Formula  Symmetry  System  Functional  Remark  Result  measured
Ge3Si7  R3m  -  RPBE  doubtful: it includes the strain energy of another functional's geometry  ΔH$_{f}$ 0.04 eV/atom  -
LiCuO  Cmme  -  MACE-MPA-0 (machine-learned potential)  -  bulk modulus B$_{0}$ 71 GPa  -
Pb5C3  Pmm2  -  PET-MAD-S 1.6 (machine-learned potential)  -  G$_{Hill}$ 19.01 GPa; Hill-averaged Young's modulus 51.33 GPa  -
BaGeNi$_{2}$Sn  I4mm, #107  +2% uniaxial strain along [110]  PET-OMat-S (machine-learned potential)  -  cell volume per atom 22.2 Å³/atom  -
BiO$_{4}$P  Cmcm, #63  -  DFT (LDA)  -  hole effective mass (harmonic mean over directions) 0.729 mₑ  -
Hf$_{3}$O$_{8}$V  C2/m, #12  -  WC  doubtful  density of states N(E) averaged over approximately E$_{F}$ ± 0.4 eV 0.266 states/eV per atom; spin polarization near the Fermi level 99.51 %  -
Si$_{2}$Sn  I4/mmm, #139  -2.25% biaxial strain in the (110) plane  MACE-MPA-0 (machine-learned potential)  -  cell volume per atom 19.3 Å³/atom  -
C$_{4}$CrMoW$_{2}$  Pmm2, #25  -1% biaxial strain in the (001) plane  MACE-MPA-0 (machine-learned potential)  -  cell volume per atom 9.8 Å³/atom  -
half-Heusler MnNiSb  -  -  DFT (PBEsol)  -  density of states N(E) averaged over approximately E$_{F}$ ± 0.2 eV 0.242 states/eV per atom; ⟨v$_{F}$⟩ 8.143 10⁵ m/s; spin polarization near the Fermi level 93.49 %; maximum local spin moment 3.614 Bohr magnetons; Drude ħω_p (rms average over x, y and z) 5.205 eV; direction-averaged resistivity scaling figure of merit (ρ$_{0λ}$) 15.43 10⁻¹⁶ Ω m²  ordered moment 3.85 μB (for Mn, XMCD sum rules); MnNiSb (F-43m): plasma energy 4.46 eV (film, 300 K, IR reflectance)
Sr3VMnO8  R3m  +1% biaxial strain in the (0001) plane  LDA+U  -  hole effective mass (harmonic mean over directions) 3.334 mₑ; maximum local spin moment 1.891 Bohr magnetons  -
Ru2PtNi  P4mm  +2.4% biaxial strain in the (001) plane  DFT (r2SCAN)  -  cell volume per atom 13.5 Å³/atom  -
RuCoSi4  R-3m  -  PET-OMat-S (machine-learned potential)  -  ΔH$_{f}$ -0.35 eV/atom  -
CoFe$_{2}$MnNi$_{8}$  C2/m, #12  -  DFT (PBEsol)  -  net magnetization 1.29 μB/atom  -
I$_{2}$SSi  C2/m, #12  -  DFT (LDA)  -  density of states N(E) averaged over approximately E$_{F}$ ± 0.2 eV 0.430 states/eV per atom  -
Cd$_{2}$MgSe$_{4}$Zn  I$\bar{4}$, #82  -  revPBE  -  calculated energy gap 1.24 eV  -
Mo$_{4}$S$_{5}$Se$_{3}$  Pm, #6  Pm order with 35% unlike pairs  DFT (LDA)  -  calculated min. direct gap 1.048 eV  -
NaLaCu10  P6/mmm  -  DFT (PBE)  -  calculated energy gap 0.00 eV  -
BiSbSe$_{3}$  R3m, #160  -  r2SCAN+D3(BJ)  -  density 6.733 g cm⁻³; ⟨d$_{NN}$⟩ 2.857 Å; lattice parameter a 4.083 Å; unit-cell parameter c 29.08 Å; average first-shell bond length around the Se site 2.926 Å  -
GaInSe$_{2}$  -  2D sheet  HSE06@PBE  doubtful  ionization potential 6.31 eV  -
Fe2Ni  P-3m1  +1% biaxial strain in the (0001) plane  DFT (PBE)  -  strain component in the direction normal to (0001) -0.573 %  -
Ag$_{2}$AuCu$_{3}$  Fmm2, #42  -  DFT (PBE)  -  ΔH$_{f}$ 0.29 eV/atom  -
Mg3ZnS4  C2/m  +2.4% biaxial strain in the (010) plane  DFT (r2SCAN)  -  conduction-band effective mass 0.36 mₑ  -
GeSi  Pmma, #51  -2% biaxial strain in the (100) plane  DFT (LDA)  doubtful: the gap is so narrow that the bands may be crossed or inverted  calculated energy gap 0.12 eV  Si0.5Ge0.5 (alloy, amorphous): optical gap 1.45 eV (film, hydrogenated a-Si,Ge:H, about 50 at.% Ge, glow discharge, Tauc plot)
HfSe$_{2}$  -  2D sheet, +2.4% uniaxial strain in its plane, at right angles to a shortest lattice vector, other dimensions held  DFT (PBEsol)  -  ionization potential 5.52 eV  -
O$_{5}$Ta$_{2}$  Pmm2, #25  +3% uniaxial strain along [010]  optB88-vdW  -  conduction-band effective mass 0.56 mₑ  -
Be2Ge  Fm-3m  +2.25% biaxial strain in the (110) plane, other dimensions held  DFT (PBEsol)  without LO-TO splitting  highest phonon wavenumber at q = 0 (without LO–TO splitting) 369 cm-1  -
Mg$_{3}$O$_{4}$Zn  P4/mmm, #123  -4.5% uniaxial strain along [001], other dimensions held  revPBE+D3(BJ)  -  strain energy E$_{s}$ 23.77 meV per atom; uniaxial stress (+ tensile, − compressive) -19.18 GPa  -
In4Te2SeS  P3m1, #156  -  optB86b-vdW  -  ΔH$_{f}$ -0.38 eV/atom  -
HfS$_{2}$Se$_{2}$W  P3m1, #156  -  PBE+D3(BJ)  -  density of states N(E) averaged over approximately E$_{F}$ ± 0.4 eV 0.186 states/eV per atom  -
Fe$_{2}$NiPt$_{2}$  I4mm, #107  -  DFT (PBEsol)  doubtful  density of states N(E) averaged over approximately E$_{F}$ ± 0.2 eV 0.946 states/eV per atom  -
Li$_{2}$NbO$_{6}$Ta  C2/c, #15  -  DFT (PBE)  doubtful  conduction-band effective mass 3.04 mₑ  -
Ti2TaNi2PdGe3  Amm2  +1.5% biaxial strain in the (001) plane, other dimensions held  DFT (PBEsol)  -  strain energy E$_{s}$ 7.826 meV per atom; mean in-plane stress σ$_{∥}$ (positive = tensile) 5.852 GPa  -